DFT results

Q: What does DFT (PBEsol) give for CsAgCdO2 (C2/m)?
A: The volume per atom is 20.9 Å3/atom.

Q: What does r2SCAN meta-GGA give for CuBiOTe (P4/nmm) (-1.5% uniaxial deformation along [100])?
A: The calculated VBM–CBM gap is 0.00 eV.
As measured, unstrained CuBiOTe (P4/nmm) has a band gap of 0.4 eV (approximate value).

Task: estimate the r2SCAN meta-GGA result for PdCuAsO (P4/nmm).
Answer: DOS within ~0.2 eV of EF 0.533 states/eV per atom

Task: estimate the B1WC result for InPO4 (I-4).
Answer: calculated minimum direct band gap 5.592 eV

Task: estimate the DFT (PBEsol) result for D022 VNi3.
Answer: volume per atom 10.8 Å3/atom
When it is measured, the volume is 11.14 Å³/atom (diffraction).

Q: What does DD-RSH-CAM give for CdSiN2 (I-42d) ((001) biaxial strain, ε = +1.2%)?
A: The calculated minimum direct band gap is 4.049 eV.

Task: estimate the DFT (PBEsol) result for K3YI6 (R-3).
Answer: static dielectric constant 6.4

Task: estimate the WC result for RbAgCdTe2 (I-4m2).
Answer: electron effective mass m* 0.12 m_e